Simulation summary

- Zn₆Se₂Te₃S in P1: SevenNet-0+D3(BJ) (machine-learned potential) volume per atom 24.8 A^3/atom
- AlBP₂ in P3m1: rSCAN volume per atom 16.0 A^3/atom
- ordered BeMgS₀.₅Te₁.₅ in Pmm2: BLYP+D4 volume per atom 24.6 A^3/atom
- Ru in Fm-3m: DFT-PBEsol volume per atom 13.4 A^3/atom [lab value: Ru (P63/mmc): volume = 13.57 Å³/atom (diffraction)]
- 3R-WS₂, ε_[1-100] = -1.2%, uniaxial: SCAN+rVV10 volume per atom 17.8 A^3/atom [lab value: unstrained WS2 (R3m): volume = 17.74 Å³/atom (diffraction)]
- Fr₂LuInI₆ in Fm-3m: DFT-r2SCAN volume per atom 49.7 A^3/atom
- ordered PbS₀.₆Se₀.₄ in R-3m: PET-MAD-S 1.6 (machine-learned potential) volume per atom 27.9 A^3/atom
- Si2CGe in P63mc: GFN1-xTB (tight binding) volume per atom 16.6 A^3/atom
- BaLaPd₂P₂ in C2/m: DFT-r2SCAN volume per atom 22.8 A^3/atom
- Pd₅SnAs in P4/mmm: PET-MAD-S 1.6 (machine-learned potential) volume per atom 16.3 A^3/atom
- CoNiB₂ in Amm2, P = 12 GPa: optB88-vdW volume per atom 7.7 A^3/atom
- In₆NP₄As in P3m1, P = 1 GPa: r²SCAN50 volume per atom 23.3 A^3/atom